| compound | space group | case | method | remark | result | measured |
|---|---|---|---|---|---|---|
| Ag2 La1 | P6/mmm, hexagonal | - | DFT (r2SCAN) | without LO-TO splitting | highest-frequency Γ mode without LO–TO splitting 151 cm-1 | - |
| Ca1 Cr1 O6 Sr1 Zr1 | Pmmm, orthorhombic | - | DFT (LDA) | - | calculated band-gap energy 0.00 eV | - |
| Ge1 O8 Si1 Zn4 | I-4, tetragonal | - | MACE-MPA-0 (machine-learned potential) | - | formation energy -1.94 eV/atom | - |
| Ge1 Hf1 O8 Zr2 | C222, orthorhombic | - | mBJ | - | calculated band-gap energy 4.68 eV | - |
| Heusler LiPd2Ga | Fm-3m | - | PET-MAD-S 1.6 (machine-learned potential) | - | lowest zone-centre optic mode frequency (negative when imaginary) 141.5 cm-1 | - |
| La1 Mn1 O1 P1 | P4/nmm, tetragonal | at 4 gigapascals | SCAN | - | calculated Eg^dir 1.110 eV | La1 Mn1 O1 P1 (P4/nmm) at ambient pressure: band gap 1.0 eV (295 K, infrared transmission) |
| As2 Br2 Pt1 Ta1 | Pm, monoclinic | - | PBE+D3(BJ) | - | cell volume per atom 22.3 Å3/atom | - |
| Al1 B4 N5 | R3m, rhombohedral | - | DFT-PBE | - | calculated Eg^dir 3.943 eV | - |
| Ag1 Bi2 | R-3m, rhombohedral | - | r2SCAN+rVV10 | - | N(E) within ~0.2 eV of EF 0.451 states/eV per atom | - |
| Al1 Ga2 Lu1 Se6 | R3, rhombohedral | - | DFT (LDA) | - | harmonic mean of the directional hole effective masses 0.762 m₀ | - |
| NiAs-type PtSb | P63/mmc | +2% biaxial strain in the (0001) plane | DFT (r2SCAN) | - | N(E) within ~0.2 eV of EF 0.425 states/eV per atom; average Fermi velocity 8.199 10⁵ m/s; strain-induced change in total energy 11.02 meV/atom; ⟨σ∥⟩ (tension positive) 4.056 GPa | - |
| Au1 Cu1 Sn2 | Pmma, orthorhombic | - | DFT-PBE | - | lattice parameter along the a axis 5.446 Å; b-axis lattice constant 4.223 Å; lattice parameter c 7.546 Å; calculated density 9.528 g/cc; average nearest-neighbor distance 2.722 Å; minimum first-shell coordination distance d_min of Au 2.723 Å | - |
| Ga1 Pt8 Sb1 Sc2 | R3m, rhombohedral | at 3 gigapascals | DFT-PBEsol | - | N(E) within ~0.4 eV of EF 0.458 states/eV per atom | - |
| In6 S1 Se5 | - | 2D form | DFT-PBEsol | - | calculated band-gap energy 1.67 eV | - |
| Mo1 O10 V2 W1 | P-4, tetragonal | - | hybrid DFT (HSE06) | - | largest local spin magnetic moment μ_spin 1.019 μ_B | - |
| Al1 P1 Se4 | I222, orthorhombic | - | PBE+D3(BJ) | - | formation energy -0.32 eV/atom | - |
| Mo3 Se2 Te6 W1 | P3m1, trigonal | uniaxial strain ∥ [0001]: +1.5%, transverse dimensions constant | rVV10 | - | average nearest-neighbor distance 2.707 Å; minimum first-shell coordination distance d_min of W 2.607 Å; maximum first-shell W–neighbour separation r_max 2.767 Å | - |
| N7 V2 W5 | Amm2, orthorhombic | shear strain of +4.5% between the [010] and [001] directions | PET-MAD-S 1.6 (machine-learned potential) | - | strain-induced change in total energy 9.615 meV/atom; σ_shear 7.244 GPa | - |
| Co2 Ge3 Pt2 Si1 | Pm, monoclinic | - | PET-OMat-S (machine-learned potential) | - | Voigt–Reuss–Hill shear modulus 69.17 GPa; Hill-averaged Young's modulus 180.6 GPa; Poisson's ratio from the Hill-averaged bulk and shear moduli 0.305; longitudinal acoustic velocity (polycrystalline average) 4.812 km s⁻¹; transverse elastic wave velocity in the polycrystal 2.547 km s⁻¹; Debye temperature from elastic wave velocities 346.2 K | - |
| NaLiNb2O4 | P-3m1 | - | DFT (LDA) | - | electron band mass 1.18 m₀ | - |
| K1 P5 Y1 Zn6 | I4mm, tetragonal | - | SevenNet-0 (machine-learned potential) | - | lowest zone-centre optic mode frequency (negative when imaginary) -52.26 cm-1 | - |
| ordered SnS0.5Se0.5 | R-3m, rhombohedral | lattice parameters set to Pb2SSe values | MACE-MPA-0 (machine-learned potential) | - | incompressibility 35 GPa | - |
| wurtzite CdSe | P63mc, hexagonal | shear strain of +2.25% between the [11-20] and [1-100] directions | DFT-PBEsol | without LO-TO splitting | highest-frequency Γ mode without LO–TO splitting 190 cm-1 | - |
| Te8 W1 Zr1 | P422, tetragonal | [110] axis strained uniaxially by +0.8% | PET-OMat-S (machine-learned potential) | - | strain-induced change in total energy 0.288 meV/atom; uniaxial tensile stress (negative in compression) 0.370 GPa | - |
| ZrHfN2 | P4/mmm | on the lattice of ZrTiN2 | DFT-PBEsol | - | Debye temperature from elastic wave velocities 632.3 K | - |
| rock-salt TiN | Fm-3m | - | DFT (r2SCAN) | - | cell volume per atom 9.5 Å3/atom | volume 9.49 Å³/atom (diffraction) |
| RuNiCuAl | P4mm | - | LAK | doubtful | average Fermi velocity 3.014 10⁵ m/s | - |
| Hf3Nb3Al2C4 | P3m1 | - | SevenNet-l3i5 (machine-learned potential) | - | incompressibility 175 GPa | - |
| Al2 In1 | I4/mmm, tetragonal | - | PET-OMAD-S (machine-learned potential) | - | lowest zone-centre optic mode frequency (negative when imaginary) 35.39 cm-1 | - |
| CoAgGe2 | Pmn21 | - | DFT-PBE | - | cell volume per atom 16.8 Å3/atom | - |
| Au2 In2 Ni3 | Cm, monoclinic | - | DFT-PBE | - | calculated density 11.20 g/cc; average nearest-neighbor distance 2.527 Å; lattice parameter along the a axis 11.65 Å; b-axis lattice constant 4.094 Å; lattice parameter c 5.375 Å; angle β between the conventional lattice vectors a and c 112.3 ° | - |
| O4 Se2 Ti3 | C2, monoclinic | -3% equibiaxial strain in (001) | PET-OMat-S (machine-learned potential) | - | cell volume per atom 24.7 Å3/atom | - |